We ran r2SCAN meta-GGA on ScAu3 (space group I4/mmm) and found that its bulk modulus K is 136 GPa.
When Ca4Cu (space group C2/m) is calculated with r2SCAN meta-GGA, the bulk modulus K is 21 GPa.
We ran r2SCAN+rVV10 on C8H9CoNO6 (space group P-1) and found that its bulk modulus K is 29 GPa.
When monoclinic Cu₃HoO₈Pb₂Sr₂ (space group #14) is calculated with r2SCAN meta-GGA, the bulk modulus K is 105 GPa.
When PdPtAgIn (space group Pmmm) is calculated with r2SCAN meta-GGA, the bulk modulus K is 155 GPa.
When LaSc2Ga4 (space group Immm) is calculated with r2SCAN meta-GGA, the bulk modulus K is 77 GPa.
When hexagonal CaGa₂Pt₃ (space group #191) is calculated with r2SCAN meta-GGA, the bulk modulus K is 149 GPa.
Experimentally, MgMn2O4 (tetragonal spinel, I41/amd) has a bulk modulus of 156 GPa (high-pressure synchrotron powder XRD). We ran r2SCAN+U on orthorhombic MgMn₂O₄ (space group #74) and found that its bulk modulus K is 162 GPa.
When hexagonal Mg₃PtRu₂Sn₃ (space group #189) is calculated with r2SCAN meta-GGA, the bulk modulus K is 117 GPa.
We ran r2SCAN meta-GGA on tetragonal HfScZn (space group #107) and found that its bulk modulus K is 91 GPa.
When Zr6GaSb2 (space group P-62m) is calculated with r2SCAN meta-GGA, the bulk modulus K is 117 GPa.
When tetragonal BiCrO₆Sn (space group #102) is calculated with r2SCAN+U, the bulk modulus K is 192 GPa.